Simulation summary

CSi<sub>2</sub>O<sub>6</sub> (space group C222, orthorhombic) was studied in PW91 (remark: doubtful: it includes the strain energy of another functional's geometry), where its formation energy equals -2.14 eV/atom.

Pt<sub>5</sub>Pd<sub>3</sub>Si<sub>8</sub> (space group Pm, monoclinic) (at 4.5 GPa) was studied in DFT-PBE, where its density of states within about 0.4 eV of the Fermi level equals 0.247 states/eV per atom.

Within PET-MAD-S 1.6 (machine-learned potential), ordered CdS<sub>0.8</sub>Se<sub>0.2</sub> (space group Imm2, orthorhombic) is found to have a volume of 26.0 Å³/atom.

Sr2RuO2S2 (space group I4/mmm) (-0.75% biaxial strain in the (110) plane) was studied in WC, where its density of states within about 0.2 eV of the Fermi level equals 0.512 states/eV per atom, its spin polarisation near the Fermi level equals -31.38 % and its largest spin moment on one atom equals 1.162 μB.

LiBS<sub>2</sub> (space group P3m1, trigonal) was studied in DFT (LDA) (remark: doubtful: the k-points may have missed a band edge, or a crossing of bands), where its electron effective mass equals 0.40 m_e.

AuInAsI (space group P3m1, trigonal) was studied in PBEsol+D3, where its density of states within about 0.2 eV of the Fermi level equals 0.523 states/eV per atom and its mean Fermi velocity equals 4.849 10⁵ m/s.

Sc2InAlN4 (space group P4/mmm) was studied in PET-OMat-S+D3(BJ) (machine-learned potential), where its elastic constant C44 equals 137.3 GPa, its Poisson's ratio (Hill average) equals 0.211, its longitudinal speed of sound in a polycrystal equals 8.281 km/s, its transverse speed of sound in a polycrystal equals 5.012 km/s and its elastic Debye temperature equals 741.2 K.

Within DFT-PBEsol, CdZnSe2 (space group Pmc21) is found to have a calculated smallest direct gap of 0.789 eV. As measured, CdZnSe2 (alloy, F-43m) has a band gap of 2.1 eV (experimental value quoted from Adachi's 2009 compilation).

Mn<sub>2</sub>NiP<sub>2</sub>O<sub>8</sub> (space group P2<sub>1</sub>/c, monoclinic) was studied in PBE+U, where its magnetic moment equals 0.61 μB/atom.

TaMoSe<sub>4</sub> (space group P-3m1, trigonal) (-0.75% biaxial strain in the (0001) plane) was studied in PBE+D3(BJ), where its density of states within about 0.4 eV of the Fermi level equals 0.357 states/eV per atom, its energy relative to the unstrained cell equals 1.691 meV/atom and its mean in-plane stress, positive in tension equals -1.634 GPa.

Zn3SiS (space group P3m1) was studied in DFT-PBEsol, where its volume equals 18.4 Å³/atom.

ordered Cd<sub>0.5</sub>Zn<sub>0.5</sub>In<sub>2</sub>O<sub>4</sub> (space group F-43m, cubic) (+1.5% uniaxial strain along [001]) was studied in DFT-r2SCAN, where its energy relative to the unstrained cell equals 0.960 meV/atom and its uniaxial stress, positive in tension equals 1.622 GPa.